First-principles data

Tl₃AsSe₃ (space group R3m) by MS2 => average volume per atom 28.7 Å³ per atom [lab value: volume = 28.50 Å³/atom (diffraction)]
cubic LaAlO3 (space group Pm-3m), +2.4% biaxial strain in the (001) plane by HSE06@PBE => computed minimum direct band gap 4.996 eV [lab value: unstrained LaAlO3 (perovskite, R-3c): band gap = 5.6 eV]
SnGe₄Se₅ (space group Cm) by AM05 (remark: doubtful: it includes the strain energy of another functional's geometry) => E_f -0.25 eV per atom
GaInAsSb (space group P3m1) by PET-OMAD-S (machine-learned potential) => E_f -0.13 eV per atom
Ti₂SnBa₃O₉ (space group P4/mmm) by LAK => effective mass of electrons 0.74 mₑ
B4 MgO by GW (G₀W₀@LDA) => computed bandgap energy 5.95 eV [lab value: MgO (Fm-3m): band gap = 7.8 eV]
CaSrTi2O6 (space group P4mm) by DFT-PBE => computed bandgap energy 1.90 eV
Pt₂GeSi (space group Pmc2₁), +1.5% biaxial strain in the (001) plane, other dimensions held by DFT-PBEsol => computed bandgap energy 0.00 eV
LaYSi₂O₇ (space group C2) by DFT-PBEsol (remark: doubtful) => directional harmonic mean hole mass ⟨1/mh*⟩⁻¹ 2.426 mₑ
NiAs-type BaO (space group P63/mmc), +1% biaxial strain in the (0001) plane, other dimensions held by DFT-PBE => ΔE vs. the undeformed cell 1.795 meV per atom, mean in-plane normal stress in the tension-positive convention 1.595 GPa
Sn₂K (space group Fd-3m), on the lattice of KBi2 by DFT-PBEsol (remark: doubtful) => density of states N(E) averaged over approximately EF ± 0.2 eV 0.983 states/eV per atom
GaIn₃P₄ (space group Pmmm), at 4.5 GPa by LAK (remark: doubtful) => density of states N(E) averaged over approximately EF ± 0.2 eV 0.348 states/eV per atom
HfTiO4 (space group P21/c), +2% uniaxial strain along [100] by DFT-PBEsol => ΔE vs. the undeformed cell 2.545 meV per atom, axial stress under uniaxial loading (tensile positive) 3.609 GPa
erlichmanite (OsS₂) by DFT (r2SCAN) => compression modulus 210 GPa
wurtzite AlAs (space group P63mc) by GFN1-xTB (tight binding) => average volume per atom 21.7 Å³ per atom [lab value: AlAs (F-43m): volume = 22.67 Å³/atom (diffraction)]
TaBiCd₂O₆ (space group R-3) by revPBE => computed bandgap energy 2.03 eV